First-principles data

VSnS4 (space group Cmmm), at 3 GPa
functional: DFT (PBEsol)
length of lattice vector a: 7.929 angstrom
lattice parameter b: 7.967 angstrom
c-axis length: 3.709 angstrom
crystallographic density D_x: 4.222 g/cm³
mean nearest-neighbour distance: 2.350 angstrom
shortest Sn–X distance (X in the first shell): 2.500 angstrom

cubic ordered In0.5Ga0.5N (space group F-43m, #216)
functional: PET-MAD-S 1.6 (machine-learned potential)
ΔH_f: -0.31 eV per atom

trigonal ordered In0.625Al0.375N (space group P3m1, #156), (0001) biaxial strain, ε = +0.8%
functional: PET-OMat-S (machine-learned potential)
strain-induced change in total energy: 1.584 meV atom⁻¹
average in-plane stress (tensile positive): 2.197 GPa

Sn3Pb3C4Ge2 (space group P3m1)
functional: r2SCAN+rVV10
DOS within ~0.4 eV of E_F: 0.213 states/eV per atom

rhombohedral ordered InAs0.5Sb0.5 (space group R3m, #160)
functional: r2SCAN meta-GGA
volume per atom: 31.8 Å^3/atom

orthorhombic MnSeO4 (space group Ama2, #40)
functional: r2SCAN+rVV10
remark: doubtful: it includes the strain energy of another functional's geometry
relative total energy (Pnma phase taken as zero): 85.87 meV atom⁻¹

Na3CuV3O8 (space group P-1)
functional: r2SCAN meta-GGA
net spin moment: 0.33 μB/atom

ZrTaC2 (space group P4/mmm)
functional: MACE-MPA-0 (machine-learned potential)
energy relative to the ordered R-3m structure: 43.53 meV atom⁻¹

BaInBO3F2 (space group P-62c)
functional: SevenNet-0 (machine-learned potential)
elastic stiffness c44: 22.50 GPa

hexagonal Hf2SrPbO6 (space group P-6m2, #187), fixed PbSrPt2O6 cell
functional: DFT (PBEsol)
computed smallest valence-to-conduction band gap at the same k-point: 2.460 eV

Sc2Te3, 2D sheet, uniaxial Δa/a_0 = +2% at fixed transverse dimensions, with a the shortest lattice vector
functional: HSE06 hybrid DFT
E_vac − E_CBM: 4.44 eV

tetragonal NbNa3O8 (space group I-42m, #121), (001) biaxial strain, ε = +1%
functional: DFT (PBE)
length of lattice vector a: 6.277 angstrom
c-axis length: 8.024 angstrom
crystallographic density D_x: 3.045 g/cm³
mean nearest-neighbour distance: 1.772 angstrom
shortest Na–X distance (X in the first shell): 2.397 angstrom
maximum distance from Na to its first-shell neighbors: 2.426 angstrom

wurtzite ZnTe (space group P63mc)
functional: DFT (PBE)
bulk modulus: 43 GPa
observed: ZnTe (F-43m): bulk modulus = 51 GPa

trigonal Zn2EuCSe (space group P3m1, #156), (0001) biaxial strain, ε = -3%
functional: DFT (PBE)
net spin moment: 1.40 μB/atom

trigonal ReNbS2Se2 (space group P3m1, #156)
functional: vdW-DF-C09
DOS within ~0.2 eV of E_F: 0.770 states/eV per atom
largest atomic spin magnetic moment: 0.002 Bohr magnetons

cubic Pd2IrFe (space group Fm-3m, #225)
functional: MACE-MPA-0 (machine-learned potential)
lowest zone-centre optic mode frequency (negative when imaginary): 94.73 1/cm

Pb2HfTiS6 (space group Amm2)
functional: rSCAN
hole conductivity effective mass (directional harmonic mean): 0.626 mₑ

tetragonal Al7Pb (space group P4/mmm, #123)
functional: PET-OMat-S (machine-learned potential)
remark: without LO-TO splitting
highest-frequency Γ mode without LO–TO splitting: 281 1/cm

Ba2PbWO6 (space group I4/m)
functional: MACE-MPA-0 (machine-learned potential)
volume per atom: 17.0 Å^3/atom

tetragonal ordered InSb0.5P0.5 (space group P4mm, #99)
functional: DFT-LDA
ΔH_f: 0.09 eV per atom

monoclinic Ni5La8B12 (space group C2/m, #12)
functional: DFT (PBE)
net spin moment: 0.00 μB/atom

Fe6ZnSi (space group P2/m), -1.6% uniaxial strain along [100]
functional: DFT (PBE)
length of lattice vector a: 2.477 angstrom
lattice parameter b: 7.780 angstrom
c-axis length: 4.975 angstrom
crystallographic density D_x: 7.617 g/cm³
mean nearest-neighbour distance: 2.439 angstrom
shortest Zn–X distance (X in the first shell): 2.470 angstrom

tetragonal PbRbI2Br (space group P4/mmm, #123)
functional: optB88-vdW
computed bandgap: 1.31 eV

GaAs
functional: r2SCAN+D4
bulk modulus: 75 GPa
observed: bulk modulus = 75.4 GPa (zincblende)

orthorhombic InB3N4 (space group Imm2, #44)
functional: rVV10
crystallographic density D_x: 3.739 g/cm³
mean nearest-neighbour distance: 1.526 angstrom
length of lattice vector a: 2.694 angstrom
lattice parameter b: 12.89 angstrom
c-axis length: 5.199 angstrom
avg. NN distance at the In site (3 neighbors): 1.910 angstrom

monoclinic Ni3IrGeSi3 (space group Pm, #6), (001) biaxial strain, ε = +1.5%
functional: DFT (PBEsol)
DOS within ~0.2 eV of E_F: 0.289 states/eV per atom
strain-induced change in total energy: 5.133 meV atom⁻¹
average in-plane stress (tensile positive): 4.277 GPa

rhombohedral NbTaK2O6 (space group R3m, #160), (0001) biaxial strain, ε = +4.5%
functional: PW91
hole conductivity effective mass (directional harmonic mean): 1.736 mₑ
strain-induced change in total energy: 41.31 meV atom⁻¹
average in-plane stress (tensile positive): 9.870 GPa

FeI2, sheet, -2% uniaxial strain along a shortest lattice vector
functional: DFT (PBEsol)
DOS within ~0.2 eV of E_F: 1.122 states/eV per atom
DOS spin polarization near E_F: -95.42 %
largest atomic spin magnetic moment: 3.351 Bohr magnetons
strain-induced change in total energy: 2.141 meV atom⁻¹
2D uniaxial stress σ (positive in tension): -0.789 N/m

TiNiAl (space group Amm2), +1% uniaxial strain along [010]
functional: DFT-LDA
DOS within ~0.4 eV of E_F: 1.005 states/eV per atom
DOS spin polarization near E_F: 5.12 %
largest atomic spin magnetic moment: 0.329 Bohr magnetons
strain-induced change in total energy: 0.950 meV atom⁻¹
uniaxial stress σ (positive in tension): 2.502 GPa

tetragonal PbCdSe2 (space group P4mm, #99)
functional: r2SCAN meta-GGA
computed bandgap: 0.00 eV

tetragonal Nb2V2HfN5 (space group I4mm, #107)
functional: SCAN
DOS within ~0.2 eV of E_F: 0.538 states/eV per atom

orthorhombic PdSe2 (space group Pbca)
functional: r2SCAN meta-GGA
computed bandgap: 0.00 eV
observed: band gap = 0.5 eV (layered pentagonal, optical transmission and reflection)